## YZn2Ga2 (Fmmm, orthorhombic)
r2SCAN meta-GGA results
atomic volume: 17.9 Å^3/atom

## Mg2SbPO6 (Cmcm)
MACE-MPA-0 (machine-learned potential) results
atomic volume: 12.6 Å^3/atom

## Mg2SbAsTe4Br2 (Cm)
HSE06 hybrid DFT results
atomic volume: 31.6 Å^3/atom

## Ti2PbN (R-3m, rhombohedral)
HISS results
atomic volume: 15.0 Å^3/atom

## ScCu2AlGa2 (Cccm)
PET-OMat-S (machine-learned potential) results
atomic volume: 15.8 Å^3/atom

## CoSn (P63/mmc, hexagonal)
MACE-MPA-0 (machine-learned potential) results
atomic volume: 17.2 Å^3/atom

## Y2CuO4 (Cmce)
GGA-PBEsol results
atomic volume: 12.3 Å^3/atom

## Mo3WSi4Ge4 (Immm)
GGA-PBEsol results
atomic volume: 14.1 Å^3/atom

## ZrPtSe4 (C2/m)
rVV10 results
atomic volume: 24.8 Å^3/atom

## RuIr3 (P4/mmm, tetragonal)
PET-OMat-S (machine-learned potential) results
atomic volume: 14.3 Å^3/atom

## BaGa2B2O7 (R32)
MACE-MPA-0+D3(BJ) (machine-learned potential) results
atomic volume: 16.0 Å^3/atom
experimental value: BaGa2B2O7 (Cmcm): volume 12.36 Å³/atom (diffraction)

## V2MoNi (P4/mmm, tetragonal)
HSE06 hybrid DFT results
atomic volume: 13.0 Å^3/atom